DFT results

Ti5Pb (Cmmm), +1% biaxial strain in the (001) plane by r2SCAN meta-GGA → lattice constant a 4.140 Å, lattice constant b 13.36 Å, lattice constant c 3.982 Å, density 6.731 g/cm³, mean distance to the nearest neighbour 2.849 Å, shortest distance from Ti to its first shell of neighbours 2.838 Å
C12H11Cl3CoN6 (P-1), pressurized to 2 GPa by r2SCAN+D3(BJ) → lattice constant a 6.288 Å, lattice constant b 9.581 Å, lattice constant c 11.93 Å, density 1.948 g/cm³, mean distance to the nearest neighbour 1.246 Å, shortest distance from Cl to its first shell of neighbours 2.002 Å [lab value: C12H11Cl3CoN6 (P-1): a = 6.717, b = 9.674, c = 12.513 Å (single crystal, 100 K, single-crystal X-ray diffraction, on the paper's own axes)]
Cd5OTe4 (I-4m2), pressurized to 2 GPa by r2SCAN meta-GGA → lattice constant a 4.450 Å, lattice constant c 29.30 Å, density 6.229 g/cm³, mean distance to the nearest neighbour 2.638 Å, shortest distance from Te to its first shell of neighbours 2.782 Å, longest distance from Te to its first shell of neighbours 2.815 Å
Nb2SnO6 (C2/c) by r2SCAN meta-GGA → lattice constant a 17.18 Å, lattice constant b 4.889 Å, lattice constant c 5.586 Å, density 5.673 g/cm³, mean distance to the nearest neighbour 1.911 Å, β of the conventional cell 91.41 ° [lab value: Nb2SnO6 (C2/c): a = 17.12 Å (film, 20 nm, X-ray diffraction, on the paper's own axes)]
fluorite-type PbO2 by r2SCAN meta-GGA → lattice constant a 5.330 Å, density 10.49 g/cm³, mean distance to the nearest neighbour 2.308 Å [lab value: a = 5.349 Å (fluorite); PbO2 (plattnerite (tetragonal, C4), P42/mnm): density = 9.643 g/cm³]
Ti2Sb2TeSe (Imm2), pressurized to 1.5 GPa by r2SCAN meta-GGA → lattice constant a 3.677 Å, lattice constant b 5.627 Å, lattice constant c 12.72 Å, density 6.887 g/cm³, mean distance to the nearest neighbour 2.724 Å, shortest distance from Te to its first shell of neighbours 2.758 Å
Cr2AgSe4 (Fd-3m), parallel spins by GGA-PBEsol → lattice constant a 10.51 Å, density 6.043 g/cm³, mean distance to the nearest neighbour 2.498 Å
VZnGa2 (I-4m2), ε_[001] = +1.2%, uniaxial by r2SCAN meta-GGA → lattice constant a 3.636 Å, lattice constant c 8.700 Å, density 7.385 g/cm³, mean distance to the nearest neighbour 2.571 Å, shortest distance from Zn to its first shell of neighbours 2.571 Å, longest distance from Zn to its first shell of neighbours 2.835 Å
MgSc4Al5 (P4/mmm), (001) biaxial strain, ε = +1.5% by r2SCAN meta-GGA → lattice constant a 3.238 Å, lattice constant c 18.36 Å, density 2.924 g/cm³, mean distance to the nearest neighbour 2.926 Å, shortest distance from Mg to its first shell of neighbours 2.871 Å, longest distance from Mg to its first shell of neighbours 3.238 Å
Hg2Zn3Se5 (R3m) by r2SCAN meta-GGA → lattice constant a 4.134 Å, lattice constant c 51.39 Å, density 6.498 g/cm³, mean distance to the nearest neighbour 2.508 Å
KMgBiI6 (P312), +1.5% biaxial strain in the (0001) plane by HSE06 hybrid DFT → lattice constant a 7.859 Å, lattice constant c 7.696 Å, density 4.170 g/cm³, mean distance to the nearest neighbour 3.035 Å, shortest distance from Mg to its first shell of neighbours 2.943 Å, longest distance from Mg to its first shell of neighbours 2.943 Å
Ba4Co4SiGe3 (I4mm), (001) biaxial strain, ε = +1% by r2SCAN meta-GGA → lattice constant a 5.706 Å, lattice constant c 20.09 Å, density 5.233 g/cm³, mean distance to the nearest neighbour 2.631 Å, shortest distance from Ge to its first shell of neighbours 2.338 Å, longest distance from Ge to its first shell of neighbours 2.340 Å
Cd4Te2SSe (Cm) by GGA-PBEsol → lattice constant a 16.27 Å, lattice constant b 4.413 Å, lattice constant c 7.603 Å, density 5.613 g/cm³, mean distance to the nearest neighbour 2.634 Å, β of the conventional cell 117.8 °
Rh4InAl3 (P4/mmm) by r2SCAN meta-GGA → lattice constant a 4.268 Å, lattice constant c 6.194 Å, density 8.940 g/cm³, mean distance to the nearest neighbour 2.615 Å, shortest distance from Al to its first shell of neighbours 2.592 Å, longest distance from Al to its first shell of neighbours 3.097 Å
BaMg2P2O8 (P-3) by HSE06 hybrid DFT → lattice constant a 5.333 Å, lattice constant c 8.082 Å, density 3.136 g/cm³, mean distance to the nearest neighbour 1.678 Å, shortest distance from O to its first shell of neighbours 1.504 Å, longest distance from O to its first shell of neighbours 1.542 Å
In3GaSe4 (R3m), (0001) biaxial strain, ε = +1% by HSE06+D3 → lattice constant a 3.993 Å, lattice constant c 50.63 Å, density 5.202 g/cm³, mean distance to the nearest neighbour 2.606 Å, shortest distance from In to its first shell of neighbours 2.627 Å, longest distance from In to its first shell of neighbours 2.787 Å
SrCaPd2O6 (Amm2) by r2SCAN meta-GGA → lattice constant a 7.511 Å, lattice constant b 3.139 Å, lattice constant c 10.01 Å, density 6.143 g/cm³, mean distance to the nearest neighbour 2.093 Å, shortest distance from Pd to its first shell of neighbours 1.996 Å
Y4CdAuZn2 (Pmm2) by r2SCAN meta-GGA → lattice constant a 3.625 Å, lattice constant b 5.103 Å, lattice constant c 10.18 Å, density 7.017 g/cm³, mean distance to the nearest neighbour 3.084 Å, shortest distance from Au to its first shell of neighbours 3.103 Å
Ag2AuCu5 (Amm2), pressurized to 10 GPa by r2SCAN meta-GGA → lattice constant a 3.734 Å, lattice constant b 7.320 Å, lattice constant c 7.583 Å, density 11.70 g/cm³, mean distance to the nearest neighbour 2.590 Å, shortest distance from Cu to its first shell of neighbours 2.565 Å
Ba3CaLa2N4 (Pm), at 1.5 GPa by r2SCAN meta-GGA → lattice constant a 6.537 Å, lattice constant b 3.768 Å, lattice constant c 10.43 Å, density 5.194 g/cm³, mean distance to the nearest neighbour 2.590 Å, shortest distance from La to its first shell of neighbours 2.597 Å
EuCu9Sn4 (I4/mcm) by PBE+U → lattice constant a 8.720 Å, lattice constant c 12.52 Å
Hf2N2Se (P63/mmc) by r2SCAN meta-GGA → lattice constant a 3.607 Å, lattice constant c 13.15 Å, density 10.40 g/cm³, mean distance to the nearest neighbour 2.277 Å
TaCoTe2 (P2_1/c), pressurized to 4.5 GPa by r2SCAN+D3(BJ) → lattice constant a 7.877 Å, lattice constant b 6.154 Å, lattice constant c 7.603 Å, density 10.05 g/cm³, mean distance to the nearest neighbour 2.513 Å, shortest distance from Co to its first shell of neighbours 2.470 Å [lab value: TaCoTe2 (P21/c): a = 8.152, b = 6.265, c = 7.795 Å (298 K, powder X-ray diffraction, on the paper's own axes)]
MgCdHg2Se4 (P-1), +2.4% biaxial strain in the (010) plane by r2SCAN meta-GGA → lattice constant a 4.734 Å, lattice constant b 6.939 Å, lattice constant c 13.77 Å, density 6.404 g/cm³, mean distance to the nearest neighbour 2.530 Å, shortest distance from Hg to its first shell of neighbours 2.494 Å